Computed values

compound & space group & system & functional & remark & result & measured \\
\hline
Y3PSb2 & P-3m1 & -0.75% (0001) biaxial strain & MGGAC & - & density of states within about 0.2 eV of the Fermi energy 0.109 states/eV per atom & - \\
MgTe & F-43m & biaxially strained by +1% in the (110) plane, cell otherwise fixed & BLYP & - & strain energy per atom 1.696 meV atom⁻¹; average in-plane normal stress (+ tensile, − compressive) 0.691 GPa & - \\
La3CeCu2O8 & Amm2 & under 6 GPa & GGA-PBEsol & doubtful: the average over energy may be far from the value at the Fermi level itself, and can even change the other way & density of states within about 0.4 eV of the Fermi energy 0.747 states/eV per atom & - \\
La2GaAl2Sn & P-6m2 & - & optB88-vdW & - & density of states within about 0.2 eV of the Fermi energy 0.438 states/eV per atom & - \\
B27-TiB & - & -2.4% (010) biaxial strain & PBEsol+DMFT & - & largest screened d-shell local moment in the paramagnetic phase 0.083 μB; largest instantaneous d-shell moment m_inst 1.578 μB; quasi-particle mass in units of the bare band mass 1.143 & - \\
C14N2H6TeSe & P1 & - & r2SCAN+D3(BJ) & - & computed minimum vertical band gap 1.746 eV & - \\
infinite-layer SrCuO2 & P4/mmm & at 4 GPa & r2SCAN meta-GGA & - & average volume per atom 12.7 Å³ per atom & - \\
SrCuSeF & P4/nmm & - & DFT-LDA & - & bulk modulus B 78 GPa & - \\
Ni4Cu3Ag2 & Imm2 & - & GGA-PBEsol & - & average volume per atom 12.1 Å³ per atom & - \\
Ti2BAs & Cmcm & - & SCAN+rVV10 & - & computed energy band gap 0.00 eV & - \\
AsS2 & Pa-3 & - & r2SCAN+D3(BJ) & - & density of states within about 0.4 eV of the Fermi energy 0.659 states/eV per atom; Voigt–Reuss–Hill shear modulus 18.46 GPa; Hill Young's modulus E_H 51.42 GPa; energy relative to the P21 phase 375.4 meV atom⁻¹; polycrystalline Poisson's ratio ν (Hill average) 0.392; aggregate compressional wave velocity V_P 5.055 km s⁻¹ & - \\
Mn2GeAl & P4/mmm & - & GGA-PBEsol & - & density of states within about 0.2 eV of the Fermi energy 1.028 states/eV per atom; Fermi velocity averaged over the Fermi surface 2.412 10⁵ m/s; DOS spin polarization near E_F -81.36 %; Voigt–Reuss–Hill shear modulus 63.06 GPa; Hill Young's modulus E_H 169.6 GPa; elastic constant C11 225.4 GPa & - \\
UPt5Al2 & I4/mmm & - & HISS & - & computed energy band gap 0.00 eV & - \\
Mg5Zn2Se3Te4 & R3m & - & r2SCAN meta-GGA & - & hole eff. mass (directional harmonic avg.) 0.430 m_0 & - \\
Mg2IrO4 & P2/m & - & SevenNet-0 (machine-learned potential) & - & average volume per atom 11.0 Å³ per atom & - \\
Ta11Cr & Cmmm & +1.6% (100) biaxial strain & r2SCAN meta-GGA & - & average volume per atom 17.8 Å³ per atom & - \\
PtZrSnSe6 & P312 & - & r2SCAN+rVV10 & - & hole eff. mass (directional harmonic avg.) 0.421 m_0 & - \\
tetragonal SrMoO4 & - & under 8 GPa & GGA-PBEsol & - & average volume per atom 13.1 Å³ per atom & SrMoO4 (I41/a) at ambient pressure: volume 14.59 Å³/atom (diffraction) \\
Hf3VSe7Te & P3m1 & - & rev-vdW-DF2+SOC & - & net magnetic moment μ 0.09 μ_B/atom & - \\
cubic inverse perovskite Ca3GeO & - & - & r2SCAN-L & - & average volume per atom 20.7 Å³ per atom & volume 21.14 Å³/atom (diffraction) \\
Na2ZnSnSe4 & Fmm2 & - & SOGGA & doubtful & hole eff. mass (directional harmonic avg.) 0.639 m_0 & - \\
SrAl2O4 & Ama2 & - & SevenNet-l3i5+D3(BJ) (machine-learned potential) & without LO-TO splitting & maximum zone-center phonon frequency (no LO-TO splitting) 903 cm⁻¹ & - \\
ZrSi & Cmmm & with the lattice vectors of NbSi & GGA-PBEsol & - & density of states within about 0.2 eV of the Fermi energy 0.480 states/eV per atom; Fermi velocity averaged over the Fermi surface 5.119 10⁵ m/s & - \\
Sc2BiSbSe6 & Cm & +3% shear strain between [001] and [010] & r2SCAN+D3(BJ) & - & strain energy per atom 2.348 meV atom⁻¹; shear stress component 0.966 GPa & - \\
Hf2Nb2Ge3 & C2/m & - & PET-MAD-S 1.6 (machine-learned potential) & without LO-TO splitting & maximum zone-center phonon frequency (no LO-TO splitting) 274 cm⁻¹ & - \\
AgIrS2 & P-3m1 & - & vdW-DF-cx & - & bulk modulus B 111 GPa & - \\
NbTa2Fe3 & P4/mmm & - & HSE06 hybrid DFT & - & density of states within about 0.2 eV of the Fermi energy 0.517 states/eV per atom; DOS spin polarization near E_F 31.35 %; largest local spin magnetic moment μ_spin 2.706 μB & - \\
LuSeO3F & P-1 & -0.5% (001) biaxial strain & HSE06 hybrid DFT & - & computed minimum vertical band gap 5.615 eV & - \\
MgCuO2 & I4mm & with the lattice vectors of MgSnO2 & r2SCAN+D3(BJ) & - & density of states within about 0.2 eV of the Fermi energy 0.178 states/eV per atom; Fermi velocity averaged over the Fermi surface 6.530 10⁵ m/s; elastic constant C11 134.6 GPa; elastic constant C12 211.3 GPa; elastic constant C13 -2.74 GPa; elastic constant C33 -4.66 GPa & - \\
GaB2As3 & Imm2 & - & HSE06 hybrid DFT & - & ΔE_f -0.11 eV atom⁻¹ & - \\
TiSOCl6 & P-1 & - & PET-OMAD-S+D3(BJ) (machine-learned potential) & - & average volume per atom 22.6 Å³ per atom & - \\
BaSrMnVO6 & F-43m & - & AM05 & - & average volume per atom 11.3 Å³ per atom & - \\